Calculated properties

* cubic UNi<sub>4</sub>Zn (F-43m), (001) in-plane biaxial strain of +0.8%: PBEsol electronic density of states near the Fermi level (within about 0.2 eV) 0.981 states/eV per atom, E<sub>strain</sub> 1.156 meV per atom, mean biaxial stress (tension positive) 1.855 GPa
* tetragonal AgYTe<sub>2</sub> (I-42d): TM hole conductivity effective mass (directional harmonic mean) 1.158 m₀
* PbFBr, sheet: r²SCAN ionization potential (IP) 7.45 eV
* hexagonal Na<sub>3</sub>LiB<sub>4</sub>C<sub>4</sub> (P-6m2): SCAN+rVV10 volume per atom 9.0 Å³ per atom
* hexagonal La<sub>3</sub>CuZrS<sub>7</sub> (P6<sub>3</sub>): PET-OMat-S (machine-learned potential) (remark: without LO-TO splitting) highest-frequency Γ mode without LO–TO splitting 371 cm^-1
* tetragonal Ac<sub>2</sub>Y<sub>4</sub>O<sub>8</sub>IBr (I4/mmm), constrained to the Ac<sub>2</sub>La<sub>4</sub>O<sub>8</sub>IBr lattice: PBEsol calculated E<sub>g</sub> (direct) 2.244 eV
* monoclinic Ti<sub>2</sub>IrAl<sub>5</sub> (C2/m): PET-OMat-S (machine-learned potential) ΔH<sub>f</sub> -0.42 eV atom⁻¹
* tetragonal GaIn<sub>2</sub>AlN<sub>4</sub> (I4/mmm): PBEsol ΔH<sub>f</sub> -0.14 eV atom⁻¹
* Y2Cr2Si3 (C2/m): PET-OMat-S (machine-learned potential) (remark: without LO-TO splitting) highest-frequency Γ mode without LO–TO splitting 420 cm^-1
* tetragonal Hf<sub>5</sub>IrIn<sub>4</sub> (P4/mmm): PET-OMat-S (machine-learned potential) (remark: without LO-TO splitting) highest-frequency Γ mode without LO–TO splitting 159 cm^-1
* orthorhombic Zr<sub>2</sub>BAs (Cmcm): HSE06 electronic density of states near the Fermi level (within about 0.2 eV) 0.280 states/eV per atom, arithmetic mean of the Voigt and Reuss shear moduli 94.91 GPa, modulus of elasticity (Hill average) 230.2 GPa, ν<sub>VRH</sub> 0.213, isotropic aggregate V<sub>P</sub> 6.237 km/s, transverse sound velocity v<sub>t</sub> of the polycrystalline aggregate 3.768 km/s
* TiWIrCu (Pm): r²SCAN density ρ 13.97 g/cm3, mean nearest-neighbour (NN) spacing 2.614 angstrom, lattice parameter a 5.759 angstrom, b lattice parameter 3.402 angstrom, lattice parameter c 5.916 angstrom, lattice angle β of the conventional cell 90.45 deg
* tetragonal Ba<sub>2</sub>P<sub>2</sub>O<sub>5</sub> (P4/mmm), constrained to the Ba<sub>2</sub>V<sub>2</sub>O<sub>5</sub> lattice: r²SCAN calculated E<sub>gap</sub> 0.00 eV
* Ni2RuAl4 (R3m): MACE-MPA-0 (machine-learned potential) (remark: without LO-TO splitting) highest-frequency Γ mode without LO–TO splitting 339 cm^-1
* Hf7Mo (P4/mmm): r²SCAN density ρ 13.28 g/cm3, mean nearest-neighbour (NN) spacing 2.965 angstrom, lattice parameter a 4.860 angstrom, lattice parameter c 7.121 angstrom, mean distance between the Hf site and its first-shell neighbors 3.165 angstrom
* CrTiN2 (Cm): OFR2 electronic density of states near the Fermi level (within about 0.4 eV) 0.374 states/eV per atom, max. atomic spin moment m<sub>s</sub> 2.168 Bohr magnetons
* orthorhombic Ti<sub>5</sub>Nb (Amm2), ε_[001] = -3%, uniaxial: r²SCAN lattice parameter a 4.413 angstrom, b lattice parameter 3.344 angstrom, lattice parameter c 14.05 angstrom, density ρ 5.323 g/cm3, mean nearest-neighbour (NN) spacing 2.804 angstrom, min. Nb–1NN distance 2.796 angstrom
* orthorhombic LaPt<sub>2</sub>P (Cmmm): MACE-MPA-0 (machine-learned potential) volume per atom 19.6 Å³ per atom
* monoclinic YScO<sub>4</sub> (Cm): PBEsol transverse sound velocity v<sub>t</sub> of the polycrystalline aggregate 3.930 km/s, Debye temperature Θ<sub>D</sub> from the average sound velocity 579.0 K
* δ′-Ti<sub>2</sub>N, ε_[001] = -1.2%, uniaxial: PBEsol electronic density of states near the Fermi level (within about 0.2 eV) 0.436 states/eV per atom, E<sub>strain</sub> 1.669 meV per atom, applied uniaxial stress (σ > 0 for tension) -3.403 GPa
* orthorhombic Cd<sub>6</sub>MgZnS<sub>6</sub>Se<sub>2</sub> (Fmm2), (010) in-plane biaxial strain of +3.6%: r²SCAN electron effective mass 0.15 m₀
* rhombohedral WRu<sub>4</sub>NiAl<sub>2</sub> (R-3m), (10-10) in-plane biaxial strain of -1.2%: r²SCAN electronic density of states near the Fermi level (within about 0.2 eV) 0.643 states/eV per atom, E<sub>strain</sub> 5.873 meV per atom, mean biaxial stress (tension positive) -5.953 GPa
* Hg2Ge2PAs3 (P1): r²SCAN volume per atom 24.7 Å³ per atom
* hexagonal GdGa<sub>2</sub> (P6/mmm), ε_[1-100] = +3%, uniaxial: PET-OMat-S (machine-learned potential) volume per atom 21.9 Å³ per atom [measured: unstrained GdGa2 (P6/mmm): volume 21.30 Å³/atom (diffraction)]
* GaB3N4 (Imm2): r2SCAN+D4 volume per atom 10.4 Å³ per atom
* tetragonal TaCo<sub>5</sub>Zn<sub>4</sub> (P4/mmm), constrained to the TaPd<sub>5</sub>Zn<sub>4</sub> lattice: vdW-DF-cx net magnetic moment μ 0.37 μ_B/atom
* rhombohedral ordered Ge<sub>0.125</sub>Si<sub>0.875</sub> (R-3m), (0001) in-plane biaxial strain of +2.4%: GFN1-xTB (tight binding) electronic density of states near the Fermi level (within about 0.2 eV) 0.717 states/eV per atom, E<sub>strain</sub> 15.16 meV per atom, mean biaxial stress (tension positive) 4.131 GPa
* monoclinic Fe<sub>3</sub>Pd<sub>3</sub>Pt<sub>2</sub>Ni<sub>2</sub> (Pm), shear strain of +3.6% between the [100] and [010] directions: SevenNet-l3i5 (machine-learned potential) E<sub>strain</sub> 2.937 meV per atom, shear stress τ 1.874 GPa
* monoclinic MoSn<sub>2</sub>S<sub>4</sub>Se<sub>2</sub> (C2/m): LDA calculated E<sub>gap</sub> 0.00 eV
* rhombohedral SbBPAs (R3m): rev-vdW-DF2 volume per atom 18.7 Å³ per atom
* monoclinic C<sub>6</sub>N<sub>4</sub> (P2<sub>1</sub>/c): HSE06+D3 min. N–1NN distance 1.152 angstrom, longest center-to-vertex distance in the N coordination polyhedron 1.153 angstrom
* Pb2SiO4 (Pnma), at 7.5 GPa: DD-RSH-CAM calculated E<sub>gap</sub> 4.75 eV